Simulation summary

crystal, symmetry, case, method, remark, result, expt.
Cs3Sr, Pm-3m, on the lattice of Rb3Sr, DFT-r2SCAN, -, c44 3.48 GPa; Voigt-Reuss-Hill Poisson ratio ν_VRH 0.334, -
rock-salt SrS, -, -, DFT-PBEsol, -, Voigt–Reuss–Hill shear modulus 34.60 GPa; Young's modulus (Voigt–Reuss–Hill average) 85.32 GPa; c11 122.9 GPa; c12 18.37 GPa; c44 26.10 GPa, -
monoclinic SnMo3Se2Te6, Cm, -, rev-vdW-DF2, -, avg. NN distance at the Sn site (6 neighbors) 2.941 angstrom, -
trigonal In2AlP3, P-3m1, P3m1 order with 33% unlike pairs, DFT-PBE, -, formation energy from the elements -0.09 eV atom⁻¹, -
hexagonal ordered W0.125Mo0.875N, P-6m2, -, vdW-DF, -, calculated bandgap energy 0.00 eV, -
monoclinic ordered SnS0.25Se0.5Te0.25, Pm, -, r2SCAN+rVV10, -, crystallographic density D_x 5.858 g cm⁻³; avg. NN distance r_NN 2.733 angstrom; unit cell dimension a 4.687 angstrom; b lattice parameter 4.151 angstrom; unit-cell edge length c 11.55 angstrom; cell angle beta (conventional cell) 90.22 deg, -
monoclinic CdHg5S6, Pm, -1.5% biaxial strain in the (001) plane, DFT-PBE, -, longest Hg bond length in the first coordination shell 2.585 angstrom; out-of-plane strain normal to (001) 1.287 %, -
tetragonal SrPbTi2O6, I4mm, -, revPBE, doubtful: it includes the strain energy of another functional's geometry, formation energy from the elements -2.67 eV atom⁻¹, -
monoclinic HfSnCl8, P2, -, DFT-PBE, doubtful, conduction-band effective mass 3.00 m0, -
YPtSb, F-43m, +1% biaxial strain in the (001) plane, DFT-HSE06, -, calculated smallest direct gap 0.859 eV, unstrained YPtSb (F-43m): band gap = 0.16 eV (high-temperature resistivity)
monoclinic Pt3PdSi4, Pm, -, DFT-PBE, -, mean atomic volume 15.3 Å³ per atom, -
orthorhombic Mg2Co3O5, Imm2, -, DFT-r2SCAN, -, formation energy from the elements -1.78 eV atom⁻¹, -
tetragonal MnFeNi6, P4/mmm, -, PW91, -, net magnetic moment μ 1.24 μB per atom, -
rhombohedral ordered Sn0.75Ge0.25Te, R3m, +2.4% biaxial strain in the (10-10) plane, DFT-PBEsol, -, energy relative to the unstrained structure 6.397 meV atom⁻¹; avg. in-plane stress (+ = tension) 1.436 GPa, -
trigonal In2AlP2As, P3m1, at 1.5 GPa, GFN1-xTB (tight binding), -, mean atomic volume 24.2 Å³ per atom, -
SrFe2SnO6, P4/mmm, at 1.5 GPa, DFT-PBE, -, net magnetic moment μ 0.70 μB per atom, -
tetragonal ordered Sc0.5Al0.5N, P4/mmm, +2% uniaxial strain along [100], RPBE, -, lowest ω_opt(Γ) (< 0 if imaginary) -41.22 cm-1, -
3C-SiC, -, -, PET-MAD-S 1.6 (machine-learned potential), -, mean atomic volume 10.3 Å³ per atom, volume = 10.35 Å³/atom (diffraction)
BiSbSe3, -, sheet, PBE0@PBE, -, calculated bandgap energy 1.64 eV, -
K4PbCTe, R3m, -, HSE06@PBE, -, calculated bandgap energy 1.61 eV, -
rhombohedral ordered Sn0.5Ge0.25Si0.25, R3m, at 1 GPa, PET-OMAD-S (machine-learned potential), -, mean atomic volume 27.2 Å³ per atom, -
orthorhombic YCrO3, -, -, DFT-PBE, not the ground state, highest spin magnetic moment among all atomic sites 2.929 μ_B, "ordered moment = 2.45 μB (for Cr, at 12 K, by neutron diffraction, on a powder)"
hexagonal ZnSiN2, P-6m2, -, r2SCAN+D3(BJ), -, unit cell dimension a 3.117 angstrom; unit-cell edge length c 5.400 angstrom; crystallographic density D_x 4.441 g cm⁻³; avg. NN distance r_NN 1.799 angstrom, -
rhombohedral ordered Sn0.25Si0.25Ge0.5, R3m, +1.6% biaxial strain in the (0001) plane, DFT (LDA), -, density of electronic states g(E) within roughly 0.2 eV on either side of the Fermi level 0.057 states/eV per atom; energy relative to the unstrained structure 5.369 meV atom⁻¹; avg. in-plane stress (+ = tension) 2.279 GPa, -
tetragonal ZrO2, -, "-4.5% biaxial strain in the (100) plane, other dimensions held", DFT-PBE, doubtful, harmonic mean of the directional hole effective masses 1.047 m0, -
t-Te, -, -, PBE+D3, without LO-TO splitting, highest-frequency Γ mode without LO–TO splitting 128 cm-1, "highest zone-centre phonon = 144 cm⁻¹ (crystalline tellurium (helical chains), Raman spectroscopy)"
hexagonal TaNb2C3, P-6m2, -, PET-OMat-S (machine-learned potential), without LO-TO splitting, highest-frequency Γ mode without LO–TO splitting 621 cm-1, -
MgZn5S6, P3m1, -, MACE-MPA-0+D3(BJ) (machine-learned potential), -, formation energy from the elements -0.97 eV atom⁻¹, -
orthorhombic ordered SnS0.5Se0.5, Amm2, -, rev-vdW-DF2, -, formation energy from the elements -0.52 eV atom⁻¹, -
hexagonal NaCu2, P6/mmm, -, DFT-PBEsol, doubtful, mean carrier speed at the Fermi energy 9.741 10⁵ m/s, -
W3Mn, Pm-3n, -, DFT-PBEsol, doubtful, crystallographic density D_x 17.33 g cm⁻³; avg. NN distance r_NN 2.512 angstrom; unit cell dimension a 4.880 angstrom; avg. NN distance at the Mn site (12 neighbors) 2.728 angstrom, -
tetragonal Li2BaI4, P-42m, -, DFT-PBE, doubtful, harmonic mean of the directional hole effective masses 2.896 m0, -